DFT results

r2SCAN+rVV10 predicts that LuAgTe2 [Cc] has a cell volume per atom of 27.7 Å3/atom.

r²SCAN gives Rh2S3 [R-3] a cell volume per atom of 17.4 Å3/atom. In experiments on Rh2S3 (Pbcn), the volume is 15.54 Å³/atom (diffraction).

r²SCAN predicts that NiHfTe2 [P3m1] has a cell volume per atom of 26.7 Å3/atom.

r2SCAN+rVV10 predicts that YNi3Zn2 [P6/mmm] has a cell volume per atom of 14.2 Å3/atom.

r2SCAN+rVV10 gives SnH2·NH3·H2O [P2_1] a cell volume per atom of 10.6 Å3/atom.

r²SCAN predicts that PbSb [Fm-3m] has a cell volume per atom of 31.6 Å3/atom.

r²SCAN gives Hf2InB [P6_3/mmc] a cell volume per atom of 19.0 Å3/atom.

r²SCAN gives NbAsP [C2/m] a cell volume per atom of 17.2 Å3/atom.

r²SCAN gives LaTiNbO6 [Cc] a cell volume per atom of 13.2 Å3/atom.

r²SCAN predicts that Tl3NbO4 [I-43m] has a cell volume per atom of 20.2 Å3/atom.

rev-vdW-DF2 predicts that SnOF2 [Imma] has a cell volume per atom of 14.9 Å3/atom.

r²SCAN predicts that Ca3AsN [Pnma] has a cell volume per atom of 21.3 Å3/atom. Measurements on Ca3AsN (Pnma) find a volume of 21.59 Å³/atom (diffraction).

HSE predicts that RbNbO2 [P6_3/mmc] has a cell volume per atom of 13.4 Å3/atom.

GGA-PBEsol gives Tl5Se2 [R-3m] a cell volume per atom of 29.9 Å3/atom.

r²SCAN gives Sr3Sc2O5Cl2 [I4/mmm] a cell volume per atom of 16.6 Å3/atom.

r2SCAN+rVV10 predicts that Cs2GeO3 [Cmcm] has a cell volume per atom of 21.8 Å3/atom. As measured, Cs2GeO3 (P21/c) has a volume of 22.51 Å³/atom (diffraction).

r²SCAN gives NaPdPS4 [I4/mcm] a cell volume per atom of 23.9 Å3/atom. In the lab, it shows a volume of 23.33 Å³/atom (diffraction).

HSE predicts that AgBi3O4I2 [Amm2] has a cell volume per atom of 21.3 Å3/atom.

GGA-PBEsol gives Li2SnBi [P4/mmm] a cell volume per atom of 21.9 Å3/atom.

r²SCAN gives CsTiBO4 [Imm2] a cell volume per atom of 15.2 Å3/atom.

r²SCAN gives KBeB3N4 [P1] a cell volume per atom of 13.5 Å3/atom.

r²SCAN predicts that CsKAu [C2/m] has a cell volume per atom of 53.8 Å3/atom.

r2SCAN+rVV10 predicts that Cs2SiAs2 [Ibam] has a cell volume per atom of 35.0 Å3/atom. As measured, it has a volume of 35.06 Å³/atom (diffraction).

r2SCAN+rVV10 gives TlAcTe2 [P6_3/mmc] a cell volume per atom of 40.0 Å3/atom.